Relaxed structures from a DFT study of interstitial Au in SrBi2Ta2O9 (Cmc21)

They can include metastable forms and reference structures, such as a clean host or a free molecule. Learned potentials proposed many of the starting structures, and made any amorphous part.

A periodic cell (AuBi36O162Sr18Ta36, charge +3), relaxed in r2SCAN with forces of up to 0.10 eV/Å left:
253
Lattice="12.5713 8.3291 0 12.5713 -8.3291 0 0 0 -16.6749" pbc="T T T"
Bi 17.607 -1.222 -16.358
Bi 7.528 4.259 -16.388
Bi 7.521 -1.22 -16.321
Bi 5.011 1.548 -16.342
Bi 20.133 1.584 -16.338
Bi 17.593 4.336 -16.331
O 10.434 -2.711 -15.506
O 14.683 -2.709 -15.525
O 2.149 0.082 -15.525
O 23.027 0.058 -15.505
O 10.468 2.834 -15.515
O 14.692 2.862 -15.538
O 10.869 -5.51 -15.409
O 14.258 -5.502 -15.406
O 10.855 0.038 -15.413
O 14.271 0.054 -15.405
O 10.893 5.596 -15.409
O 14.251 5.611 -15.405
O 18.877 -2.708 -15.174
O 6.298 -2.708 -15.112
O 18.897 0.049 -15.138
O 6.242 0.078 -15.115
O 6.283 2.843 -15.13
O 18.828 2.838 -15.117
O 8.634 4.555 -14.166
O 12.579 -7.184 -14.091
O 12.556 -1.619 -14.085
Ta 14.65 -1.379 -14.064
O 8.596 -0.997 -14.103
O 21.185 1.771 -14.145
O 3.93 1.867 -14.073
O 12.57 3.907 -14.087
Ta 14.672 4.213 -14.052
O 16.522 4.552 -14.126
Ta 10.453 -6.926 -14.016
Ta 14.649 -6.944 -14.031
Sr 12.542 -4.15 -14.017
Ta 10.443 -1.372 -14.025
O 16.508 -1.004 -14.041
Sr 12.546 1.389 -14.036
Ta 10.493 4.171 -14.022
Sr 12.562 6.957 -13.995
Bi 20.257 -1.63 -13.846
Bi 7.519 -4.305 -13.571
Bi 7.511 1.199 -13.565
Bi 17.664 1.216 -13.569
Bi 17.556 -4.412 -13.531
Bi 5.008 -1.564 -13.538
O 14.693 2.695 -12.784
O 10.454 -2.83 -12.727
O 14.673 -2.839 -12.724
O 2.132 -0.077 -12.747
O 23.043 -0.063 -12.725
O 10.447 2.704 -12.733
O 10.841 -5.597 -12.628
O 14.219 -5.616 -12.631
O 14.283 -0.089 -12.602
O 10.844 -0.03 -12.629
O 10.888 5.503 -12.642
O 14.281 5.492 -12.628
O 19.117 -0.006 -12.45
O 18.987 -2.769 -12.384
O 6.3 -2.845 -12.337
O 6.242 -0.074 -12.331
O 6.299 2.708 -12.327
O 18.844 2.721 -12.344
O 16.485 -4.524 -11.378
O 16.469 0.972 -11.353
O 8.601 -4.486 -11.314
Ta 14.612 -4.248 -11.262
O 12.545 -3.934 -11.321
O 21.266 -1.866 -11.314
O 3.957 -1.778 -11.343
O 8.573 1.062 -11.301
Ta 14.559 1.494 -11.281
O 12.582 1.64 -11.315
O 12.592 7.167 -11.305
Sr 12.538 -6.975 -11.216
Ta 10.47 -4.168 -11.234
Sr 12.501 -1.411 -11.247
Ta 10.413 1.369 -11.241
Sr 12.552 4.2 -11.215
Ta 10.487 6.924 -11.232
Ta 14.678 6.929 -11.232
Au 18.922 -1.325 -10.973
Bi 16.209 -1.186 -10.977
Bi 7.494 -1.235 -10.768
Bi 20.237 1.715 -10.765
Bi 17.598 4.339 -10.757
Bi 5.022 1.536 -10.735
Bi 7.685 4.131 -10.693
O 10.474 -2.696 -9.95
O 14.63 -2.716 -9.985
O 2.125 0.078 -9.962
O 23.029 0.074 -9.953
O 10.482 2.846 -9.976
O 14.684 2.863 -9.964
O 10.857 -5.505 -9.854
O 14.311 -0.017 -9.942
O 14.248 -5.511 -9.841
O 10.859 0.051 -9.848
O 10.903 5.599 -9.831
O 14.287 5.603 -9.838
O 18.974 -2.758 -9.603
O 6.29 -2.689 -9.558
O 19.106 0.075 -9.563
O 18.85 2.864 -9.558
O 6.24 0.07 -9.545
O 6.319 2.829 -9.537
O 16.428 -1.052 -8.776
O 3.942 1.788 -8.556
O 8.637 4.429 -8.584
O 12.568 -7.184 -8.521
O 12.583 -1.632 -8.538
Ta 10.419 -1.373 -8.451
O 8.589 -1.03 -8.532
O 21.206 1.821 -8.547
O 12.582 3.911 -8.53
O 16.53 4.528 -8.549
Ta 10.469 -6.935 -8.446
Ta 14.663 -6.941 -8.444
Sr 12.54 -4.184 -8.426
Ta 14.547 -1.41 -8.362
Sr 12.557 1.402 -8.427
Ta 10.512 4.168 -8.449
Ta 14.681 4.194 -8.432
Sr 12.573 6.951 -8.43
Bi 7.536 -4.336 -7.952
Bi 5.02 -1.573 -7.964
Bi 17.66 1.175 -8.008
Bi 17.572 -4.375 -7.926
Bi 20.201 -1.596 -7.866
Bi 7.53 1.197 -7.948
O 10.464 -2.853 -7.185
O 14.702 -2.878 -7.178
O 2.114 -0.088 -7.181
O 23.002 -0.084 -7.176
O 10.503 2.679 -7.186
O 14.678 2.686 -7.197
O 10.879 -5.609 -7.058
O 14.261 -5.614 -7.06
O 10.882 -0.066 -7.07
O 14.261 -0.057 -7.062
O 10.854 5.492 -7.063
O 14.267 5.494 -7.052
O 6.288 -2.876 -6.761
O 18.855 -2.907 -6.779
O 6.256 -0.108 -6.76
O 18.89 -0.14 -6.795
O 6.282 2.652 -6.758
O 18.829 2.657 -6.791
O 16.524 0.989 -5.855
O 8.615 -4.55 -5.775
O 16.512 -4.559 -5.803
O 3.944 -1.778 -5.759
O 21.192 -1.785 -5.752
O 8.624 1.003 -5.783
O 12.558 7.177 -5.751
Ta 10.464 -4.185 -5.672
O 12.576 -3.919 -5.749
Ta 10.47 1.37 -5.675
Ta 14.685 1.397 -5.662
O 12.588 1.614 -5.734
Ta 10.484 6.927 -5.658
Ta 14.674 6.927 -5.662
Sr 12.561 -6.958 -5.645
Ta 14.654 -4.207 -5.646
Sr 12.541 -1.396 -5.599
Sr 12.565 4.144 -5.643
Bi 7.533 -1.237 -5.191
Bi 17.601 -1.228 -5.168
Bi 5.016 1.523 -5.183
Bi 20.12 1.567 -5.181
Bi 7.539 4.295 -5.17
Bi 17.589 4.331 -5.189
O 10.453 -2.702 -4.402
O 14.69 -2.707 -4.408
O 2.106 0.079 -4.403
O 23.027 0.071 -4.396
O 10.455 2.85 -4.409
O 14.719 2.865 -4.412
O 10.871 -5.503 -4.285
O 14.261 -5.508 -4.273
O 10.861 0.048 -4.282
O 14.302 0.052 -4.289
O 10.873 5.597 -4.28
O 14.258 5.605 -4.279
O 6.295 -2.696 -3.99
O 18.843 -2.699 -3.996
O 6.266 0.075 -3.992
O 18.872 0.086 -3.999
O 6.281 2.848 -3.99
O 18.837 2.864 -3.999
O 12.565 -7.191 -2.959
O 12.57 -1.627 -2.968
O 8.606 -1.007 -2.986
O 16.532 -1.027 -2.994
O 3.939 1.771 -2.984
O 21.186 1.77 -3.007
O 12.573 3.909 -2.966
O 8.614 4.529 -2.99
O 16.519 4.556 -2.99
Ta 10.462 -6.929 -2.89
Ta 14.663 -6.94 -2.887
Sr 12.554 -4.152 -2.863
Ta 10.453 -1.379 -2.893
Ta 14.676 -1.381 -2.894
Sr 12.572 1.383 -2.873
Ta 10.467 4.169 -2.896
Ta 14.671 4.184 -2.892
Sr 12.559 6.946 -2.866
Bi 17.571 -4.354 -2.428
Bi 7.533 -4.335 -2.428
Bi 5.018 -1.572 -2.423
Bi 20.112 -1.583 -2.423
Bi 7.534 1.194 -2.419
Bi 17.599 1.211 -2.418
O 10.444 -2.854 -1.618
O 14.682 -2.865 -1.629
O 2.124 -0.092 -1.629
O 23.013 -0.077 -1.615
O 10.456 2.693 -1.623
O 14.695 2.687 -1.638
O 10.859 -5.605 -1.506
O 14.253 -5.616 -1.503
O 10.861 -0.056 -1.51
O 14.281 -0.062 -1.507
O 10.863 5.498 -1.509
O 14.266 5.492 -1.5
O 6.3 -2.863 -1.217
O 18.832 -2.885 -1.229
O 6.252 -0.087 -1.21
O 18.859 -0.114 -1.231
O 6.278 2.678 -1.218
O 18.838 2.683 -1.228
O 8.607 -4.564 -0.206
O 16.511 -4.563 -0.227
O 12.557 -3.921 -0.185
O 3.943 -1.797 -0.213
O 21.187 -1.786 -0.17
O 8.606 1.011 -0.215
O 16.526 0.985 -0.211
O 12.574 1.615 -0.188
O 12.577 7.19 -0.191
Sr 12.55 -6.952 -0.098
Ta 10.458 -4.181 -0.117
Ta 14.662 -4.194 -0.129
Sr 12.558 -1.397 -0.114
Ta 10.457 1.368 -0.125
Ta 14.677 1.382 -0.131
Sr 12.56 4.141 -0.11
Ta 10.465 6.919 -0.118
Ta 14.671 6.929 -0.13

A periodic cell (AuBi36O162Sr18Ta36, charge +1), relaxed in r2SCAN:
253
Lattice="12.5713 8.3291 0 12.5713 -8.3291 0 0 0 -16.6749" pbc="T T T"
Bi 7.55 -1.217 -16.295
Bi 5.033 1.563 -16.302
Bi 7.573 4.324 -16.307
Bi 17.593 4.331 -16.288
Bi 17.613 -1.308 -16.229
Bi 20.128 1.523 -16.248
O 10.437 -2.691 -15.528
O 14.681 -2.695 -15.521
O 2.115 0.079 -15.517
O 23.028 0.083 -15.518
O 10.478 2.859 -15.521
O 14.698 2.856 -15.517
O 10.843 -5.497 -15.395
O 14.267 -5.497 -15.401
O 10.895 0.057 -15.4
O 14.259 0.053 -15.389
O 10.905 5.607 -15.387
O 14.277 5.605 -15.395
O 6.308 -2.694 -15.11
O 18.868 -2.722 -15.078
O 6.267 0.083 -15.11
O 18.872 0.064 -15.065
O 18.836 2.849 -15.096
O 6.303 2.859 -15.104
O 12.569 -7.183 -14.089
O 12.566 -1.643 -14.079
O 8.623 -0.993 -14.12
O 16.522 -1.038 -14.097
O 3.951 1.778 -14.105
O 21.188 1.753 -14.085
O 12.586 3.916 -14.07
O 8.635 4.546 -14.109
O 16.529 4.547 -14.107
Ta 10.476 -6.933 -14.004
Ta 14.674 -6.924 -14.012
Sr 12.567 -4.162 -13.99
Ta 10.471 -1.377 -14.015
Ta 14.662 -1.379 -14.007
Sr 12.569 1.402 -13.974
Ta 10.481 4.182 -14.009
Ta 14.677 4.178 -14.002
Sr 12.585 6.951 -13.984
Bi 7.544 -4.339 -13.544
Bi 17.606 -4.344 -13.527
Bi 5.036 -1.562 -13.531
Bi 20.137 -1.565 -13.504
Bi 7.538 1.218 -13.538
Bi 17.602 1.205 -13.527
O 10.448 -2.858 -12.748
O 14.682 -2.859 -12.738
O 2.112 -0.073 -12.736
O 23.029 -0.086 -12.737
O 10.453 2.698 -12.743
O 14.7 2.694 -12.733
O 10.883 -5.613 -12.624
O 14.264 -5.605 -12.622
O 10.863 -0.053 -12.625
O 14.27 -0.054 -12.621
O 10.885 5.497 -12.616
O 14.283 5.5 -12.616
O 18.846 2.677 -12.352
O 6.313 -2.874 -12.348
O 18.846 -2.868 -12.316
O 6.274 -0.088 -12.335
O 18.872 -0.097 -12.324
O 6.3 2.688 -12.328
O 8.626 -4.587 -11.359
O 16.517 -4.56 -11.321
O 12.561 -3.919 -11.308
O 3.96 -1.766 -11.33
O 21.198 -1.781 -11.323
O 8.609 1.011 -11.328
O 16.52 0.988 -11.296
O 12.563 1.635 -11.31
O 12.578 7.178 -11.299
Sr 12.577 -6.956 -11.213
Ta 10.472 -4.182 -11.235
Ta 14.664 -4.175 -11.231
Ta 2.112 -1.398 -11.23
Sr 12.557 -1.401 -11.215
Ta 10.464 1.378 -11.24
Ta 14.674 1.371 -11.227
Sr 12.58 4.156 -11.207
Ta 10.48 6.923 -11.231
Bi 7.574 -1.205 -10.779
Bi 17.608 -1.236 -10.766
Bi 5.014 1.582 -10.771
Bi 20.155 1.573 -10.815
Bi 17.613 4.335 -10.777
Bi 7.551 4.336 -10.743
O 10.393 -2.708 -9.973
O 14.658 -2.709 -9.956
O 2.13 0.076 -9.954
O 23.048 0.067 -9.957
O 10.464 2.846 -9.952
O 10.89 -5.501 -9.85
O 10.857 0.048 -9.857
O 14.229 0.048 -9.856
O 14.669 2.846 -9.949
O 14.263 -5.505 -9.847
O 10.87 5.599 -9.841
O 14.274 5.605 -9.841
O 6.304 -2.665 -9.598
O 6.267 0.077 -9.556
O 18.915 0.066 -9.582
O 6.304 2.846 -9.551
O 18.878 2.871 -9.616
O 18.843 -2.702 -9.533
O 12.519 -1.667 -8.573
O 8.608 -0.985 -8.588
O 16.48 -0.991 -8.599
O 3.956 1.781 -8.555
O 21.219 1.792 -8.605
O 8.618 4.53 -8.551
O 16.535 4.538 -8.575
O 12.579 -7.186 -8.525
Ta 10.485 -6.928 -8.459
Ta 14.675 -6.919 -8.455
Ta 10.458 -1.384 -8.463
Ta 14.642 -1.362 -8.46
Sr 12.522 1.415 -8.491
O 12.566 3.94 -8.505
Ta 10.476 4.18 -8.452
Ta 14.695 4.185 -8.457
Sr 12.575 -4.159 -8.437
Sr 12.572 6.949 -8.441
Bi 5.106 -1.475 -8.1
Bi 17.677 1.191 -8.102
Bi 7.587 -4.362 -8.007
Bi 17.601 -4.343 -7.965
Bi 20.135 -1.581 -7.971
Bi 7.541 1.244 -8.013
O 10.438 -2.852 -7.176
O 14.662 -2.831 -7.171
O 2.11 -0.06 -7.176
O 23.013 -0.071 -7.174
O 10.444 2.701 -7.175
O 14.677 2.719 -7.163
O 10.886 -5.607 -7.07
O 14.281 -5.592 -7.065
O 14.089 -0.058 -7.111
O 10.828 -0.049 -7.064
O 10.858 5.511 -7.062
O 14.307 5.513 -7.061
O 18.957 2.613 -6.89
O 6.349 -2.782 -6.843
O 18.862 -0.139 -6.806
O 6.275 -0.047 -6.801
O 6.315 2.7 -6.777
O 18.864 -2.877 -6.737
O 16.278 0.657 -6.07
O 8.642 -4.603 -5.791
O 16.529 -4.514 -5.778
O 21.186 -1.782 -5.759
O 12.541 1.634 -5.787
O 12.575 7.185 -5.758
Sr 12.575 -6.938 -5.651
Ta 10.484 -4.182 -5.673
Ta 14.68 -4.168 -5.675
O 12.565 -3.932 -5.745
O 3.956 -1.666 -5.711
Sr 12.529 -1.429 -5.654
Ta 23.02 -1.399 -5.67
O 8.577 1.066 -5.739
Ta 10.424 1.373 -5.678
Ta 14.493 1.373 -5.708
Sr 12.561 4.186 -5.662
Ta 14.628 6.955 -5.673
Bi 17.547 4.71 -5.283
Bi 17.743 -1.343 -5.207
Bi 7.587 -1.153 -5.192
Bi 5.038 1.544 -5.204
Bi 20.246 1.576 -5.185
Bi 7.588 4.253 -5.185
Au 17.288 1.885 -4.877
O 10.444 -2.698 -4.407
O 14.675 -2.693 -4.395
O 2.071 0.092 -4.399
O 23.017 0.082 -4.402
O 14.576 2.842 -4.402
O 10.495 2.851 -4.407
O 10.882 -5.502 -4.283
O 14.276 -5.491 -4.28
O 10.874 0.063 -4.296
O 14.233 0.056 -4.275
O 10.878 5.612 -4.279
O 14.259 5.61 -4.295
O 18.893 2.913 -4.076
O 18.894 -2.787 -3.963
O 6.315 -2.575 -3.996
O 6.29 0.133 -4.006
O 6.314 2.841 -3.997
O 19.019 -0.061 -3.938
O 16.506 4.607 -3.054
O 12.56 -7.186 -2.953
O 12.547 -1.629 -2.96
O 8.63 -0.972 -3.022
O 3.956 1.744 -3.007
O 21.211 1.802 -3.011
O 8.635 4.488 -3.014
Ta 10.492 -6.932 -2.881
Ta 14.681 -6.922 -2.891
Sr 12.574 -4.153 -2.87
Ta 10.476 -1.376 -2.892
Ta 14.671 -1.373 -2.896
O 16.522 -1.042 -2.892
Sr 12.557 1.405 -2.851
O 12.572 3.938 -2.927
Ta 10.491 4.171 -2.887
Ta 14.68 4.177 -2.899
Sr 12.573 6.947 -2.856
Bi 17.625 -4.334 -2.415
Bi 20.14 -1.592 -2.431
Bi 5.026 -1.528 -2.371
Bi 7.549 1.231 -2.422
Bi 7.537 -4.368 -2.333
Bi 17.563 1.045 -2.161
O 10.434 -2.854 -1.628
O 14.634 -2.854 -1.618
O 2.119 -0.078 -1.623
O 23.002 -0.084 -1.614
O 10.468 2.687 -1.619
O 14.752 2.695 -1.626
O 10.877 -5.607 -1.498
O 14.269 -5.605 -1.502
O 10.866 -0.051 -1.495
O 14.262 -0.045 -1.505
O 10.848 5.502 -1.497
O 14.281 5.495 -1.503
O 6.284 -2.875 -1.205
O 18.86 -2.901 -1.206
O 6.293 -0.086 -1.212
O 6.299 2.673 -1.214
O 18.837 2.65 -1.167
O 18.949 -0.179 -1.093
O 8.613 -4.55 -0.251
O 16.522 -4.531 -0.206
O 12.55 -3.927 -0.173
O 3.955 -1.766 -0.201
O 16.512 0.949 -0.157
O 8.616 1.017 -0.173
O 12.597 1.644 -0.194
O 12.575 7.179 -0.19
Sr 12.572 -6.954 -0.085
Ta 10.476 -4.176 -0.114
Ta 14.675 -4.175 -0.117
O 21.2 -1.811 -0.126
Sr 12.574 -1.406 -0.097
Ta 10.455 1.373 -0.107
Ta 14.634 1.379 -0.103
Sr 12.573 4.171 -0.087
Ta 10.461 6.923 -0.098
Ta 14.672 6.928 -0.112

A periodic cell (AuBi36O162Sr18Ta36, charge +2, atomic moments summing to 0.9 μB), relaxed in r2SCAN:
253
Lattice="12.5713 8.3291 0 12.5713 -8.3291 0 0 0 -16.6749" pbc="T T T"
Bi 7.554 -1.22 -16.313
Bi 5.012 1.565 -16.307
Bi 7.577 4.298 -16.305
Bi 17.603 4.323 -16.318
Bi 17.598 -1.318 -16.184
Bi 20.143 1.525 -16.233
O 10.439 -2.705 -15.521
O 14.672 -2.696 -15.523
O 2.145 0.089 -15.513
O 22.989 0.065 -15.516
O 10.47 2.85 -15.516
O 14.692 2.843 -15.504
O 10.829 -5.509 -15.403
O 14.258 -5.5 -15.396
O 10.877 0.046 -15.404
O 14.251 0.041 -15.385
O 10.889 5.6 -15.391
O 14.282 5.609 -15.398
O 6.307 -2.692 -15.145
O 18.884 -2.73 -15.08
O 6.272 0.087 -15.135
O 6.292 2.848 -15.104
O 18.838 2.849 -15.092
O 18.871 0.06 -15.05
O 12.559 -7.195 -14.109
O 12.563 -1.643 -14.07
O 8.613 -1.005 -14.128
O 16.521 -1.049 -14.096
O 21.185 1.745 -14.068
O 3.941 1.786 -14.09
O 12.585 3.921 -14.074
O 8.63 4.537 -14.098
O 16.532 4.546 -14.12
Ta 10.475 -6.94 -14.006
Ta 14.668 -6.923 -14.011
Sr 12.546 -4.161 -14.005
Ta 10.462 -1.38 -14.016
Ta 14.653 -1.385 -14.006
Sr 12.567 1.398 -13.977
Ta 10.478 4.178 -14.006
Ta 14.684 4.177 -14.005
Sr 12.577 6.94 -13.98
Bi 7.552 -4.338 -13.55
Bi 5.042 -1.563 -13.561
Bi 7.537 1.226 -13.563
Bi 17.61 -4.332 -13.538
Bi 20.141 -1.567 -13.488
Bi 17.608 1.216 -13.525
O 10.443 -2.856 -12.741
O 14.681 -2.873 -12.745
O 2.099 -0.071 -12.736
O 23.038 -0.086 -12.729
O 10.466 2.696 -12.738
O 14.705 2.703 -12.725
O 10.879 -5.611 -12.624
O 14.233 -5.613 -12.621
O 10.856 -0.055 -12.626
O 14.279 -0.059 -12.616
O 10.877 5.494 -12.614
O 14.285 5.502 -12.617
O 6.311 -2.876 -12.383
O 6.285 -0.091 -12.361
O 18.843 -2.861 -12.315
O 18.888 -0.079 -12.302
O 6.306 2.692 -12.341
O 18.852 2.683 -12.346
O 8.618 -4.563 -11.342
O 16.508 -4.594 -11.339
Ta 14.651 -4.202 -11.257
O 12.569 -3.921 -11.297
O 3.964 -1.755 -11.338
O 21.197 -1.783 -11.32
O 8.615 1.019 -11.328
O 16.529 0.998 -11.3
O 12.573 1.628 -11.302
O 12.574 7.171 -11.286
Sr 12.561 -6.966 -11.204
Ta 10.466 -4.184 -11.236
Ta 2.114 -1.399 -11.234
Sr 12.556 -1.398 -11.221
Ta 10.468 1.38 -11.241
Ta 14.682 1.372 -11.229
Sr 12.589 4.155 -11.205
Ta 10.483 6.921 -11.226
Bi 7.606 -1.188 -10.83
Bi 5.017 1.616 -10.797
Bi 20.125 1.556 -10.812
Bi 17.617 4.354 -10.79
Bi 17.602 -1.206 -10.747
Bi 7.558 4.359 -10.738
O 10.44 -2.708 -9.961
O 14.699 -2.71 -9.983
O 2.12 0.074 -9.956
O 23.018 0.066 -9.951
O 10.877 0.047 -9.861
O 10.465 2.843 -9.946
O 14.675 2.839 -9.938
O 10.865 -5.506 -9.848
O 14.265 -5.502 -9.843
O 14.266 0.045 -9.845
O 10.878 5.598 -9.84
O 14.297 5.599 -9.839
O 6.313 -2.629 -9.662
O 6.316 0.103 -9.587
O 6.298 2.865 -9.552
O 18.857 2.862 -9.598
O 18.847 -2.68 -9.538
O 18.886 0.099 -9.546
O 8.63 -0.966 -8.597
O 16.514 -1.02 -8.565
O 3.957 1.763 -8.552
O 16.558 4.531 -8.554
O 12.563 -7.185 -8.538
Ta 10.487 -6.936 -8.452
Ta 14.678 -6.919 -8.458
O 12.569 -1.632 -8.542
Ta 10.461 -1.37 -8.467
Ta 14.677 -1.422 -8.51
Sr 12.544 1.412 -8.501
O 21.203 1.793 -8.543
O 12.574 3.939 -8.5
Ta 10.481 4.184 -8.453
Ta 14.717 4.187 -8.455
O 8.624 4.554 -8.545
Sr 12.557 -4.159 -8.434
Sr 12.586 6.944 -8.434
Bi 5.15 -1.358 -8.207
Bi 7.652 -4.399 -8.053
Bi 17.59 -4.303 -7.97
Bi 20.108 -1.539 -7.972
Bi 7.56 1.312 -8.025
Bi 17.651 1.267 -8.04
O 14.668 -2.854 -7.189
O 10.469 -2.837 -7.179
O 2.088 -0.063 -7.179
O 23.04 -0.072 -7.166
O 10.464 2.713 -7.169
O 14.704 2.707 -7.158
O 10.881 -5.601 -7.072
O 14.267 -5.604 -7.069
O 14.25 -0.073 -7.087
O 10.852 -0.034 -7.069
O 10.865 5.514 -7.06
O 14.315 5.499 -7.053
O 6.463 -2.664 -6.975
O 18.874 2.727 -6.858
O 18.829 -2.83 -6.761
O 18.864 -0.052 -6.768
O 6.283 0.023 -6.837
O 6.329 2.76 -6.776
O 8.616 -4.54 -5.849
O 16.522 -4.526 -5.803
O 21.18 -1.744 -5.768
O 3.98 -1.65 -5.782
O 8.593 1.1 -5.751
Ta 14.528 1.294 -5.766
O 12.572 1.635 -5.785
Sr 12.567 -6.948 -5.65
Ta 10.456 -4.185 -5.682
Ta 14.668 -4.182 -5.679
O 12.568 -3.942 -5.74
Sr 12.53 -1.451 -5.676
Ta 2.082 -1.377 -5.681
O 16.5 1 -5.737
Ta 10.445 1.384 -5.679
Sr 12.569 4.182 -5.68
Ta 10.449 6.923 -5.673
O 12.592 7.161 -5.737
Bi 17.704 4.782 -5.564
Bi 17.634 -1.237 -5.176
Bi 7.632 -1.096 -5.211
Bi 20.081 1.522 -5.211
Bi 5.029 1.567 -5.214
Bi 7.513 4.312 -5.229
O 10.447 -2.702 -4.408
O 14.677 -2.707 -4.403
O 2.094 0.076 -4.396
O 23.051 0.064 -4.391
O 10.507 2.847 -4.39
O 14.564 2.788 -4.367
O 10.84 -5.505 -4.29
O 14.286 -5.504 -4.287
O 14.25 0.02 -4.302
O 10.883 0.055 -4.31
O 10.865 5.596 -4.281
O 14.31 5.599 -4.281
Au 16.701 2.562 -4.233
O 6.346 -2.577 -4.089
O 18.82 2.877 -4.081
O 18.838 -2.727 -3.984
O 18.894 0.045 -3.976
O 6.285 0.138 -4.022
O 6.3 2.871 -4.003
O 12.567 -7.16 -2.965
O 12.554 -1.635 -2.966
O 8.633 -0.96 -3.048
O 3.955 1.743 -3.018
O 21.176 1.75 -3
O 12.59 3.924 -2.965
O 16.504 4.443 -2.996
Ta 14.678 -6.927 -2.892
Sr 12.565 -4.175 -2.881
Ta 10.474 -1.381 -2.9
Ta 14.654 -1.395 -2.897
O 16.521 -1.072 -2.937
Sr 12.565 1.387 -2.865
Ta 23.027 1.396 -2.897
Ta 10.462 4.175 -2.888
O 8.619 4.511 -2.949
Sr 12.558 6.987 -2.884
Ta 14.584 4.218 -2.832
Bi 7.52 -4.431 -2.384
Bi 17.606 -4.343 -2.419
Bi 20.166 -1.657 -2.395
Bi 5.073 -1.558 -2.433
Bi 7.534 1.235 -2.426
Bi 17.607 0.962 -2.137
O 14.639 -2.865 -1.62
O 10.43 -2.847 -1.626
O 2.103 -0.08 -1.62
O 23.027 -0.083 -1.617
O 10.49 2.698 -1.614
O 14.682 2.704 -1.593
O 10.857 -5.606 -1.513
O 14.283 -5.608 -1.5
O 10.864 -0.051 -1.507
O 14.277 -0.05 -1.515
O 10.912 5.495 -1.514
O 14.257 5.515 -1.488
O 6.292 -2.911 -1.255
O 6.285 -0.124 -1.253
O 18.877 -2.95 -1.213
O 6.274 2.645 -1.216
O 18.843 2.61 -1.169
O 18.973 -0.236 -1.065
O 8.604 -4.563 -0.253
O 16.519 -4.538 -0.184
O 12.545 -3.941 -0.178
O 21.228 -1.863 -0.227
O 3.951 -1.778 -0.232
O 8.613 1.017 -0.199
O 12.586 1.616 -0.174
O 12.575 7.191 -0.165
Sr 12.559 -6.942 -0.103
Ta 10.46 -4.182 -0.122
Ta 14.671 -4.182 -0.113
Ta 2.116 -1.376 -0.092
Sr 12.566 -1.413 -0.099
O 16.51 0.935 -0.135
Ta 10.457 1.366 -0.111
Ta 14.635 1.368 -0.095
Sr 12.56 4.148 -0.054
Ta 10.49 6.921 -0.112
